DFT results

PBE+D3 predicts that an isolated sheet of BiSbS3 has an electron affinity of 5.32 eV.
PBE+D3(BJ) gives 2H-tungsten diselenide (ε_biax = +1.5% in the (0001) plane) (remark: without LO-TO splitting) a highest zone-center phonon of 301 cm-1. As measured, unstrained WSe2 (P63/mmc) has a highest zone-centre phonon of 310 cm⁻¹ (resonant Raman scattering).
LDA gives SnNiPF (P4/mmm) (external pressure of 12 GPa) a volume of 14.2 Å³/atom.
GGA-PBEsol gives Pb3SnTi2O9 (P4mm) a density of 8.440 g/cm³, a mean distance to the nearest neighbour of 2.048 Å, a lattice constant a of 3.944 Å, a lattice constant c of 12.40 Å and a mean distance from the Sn site to its 5 nearest neighbours of 2.013 Å.
r2SCAN+rVV10 predicts that Al3B4N7 (Cm) (external pressure of 2 GPa) has a lattice constant a of 7.306 Å, a lattice constant b of 6.192 Å, a lattice constant c of 7.261 Å, a density of 2.581 g/cm³ and a mean distance to the nearest neighbour of 1.516 Å.
GGA-PBE gives LaTiSO6 (P312) a volume of 12.5 Å³/atom.
GGA-PBE predicts that SiGeO4 (P21/c) (+2.25% biaxial strain in the (001) plane) has an electron effective mass of 0.32 m_e.
PET-MAD-S 1.6 (machine-learned potential) gives PbGe5 (I-4m2) a lowest optical phonon at the zone centre (negative if imaginary) of 44.84 cm⁻¹.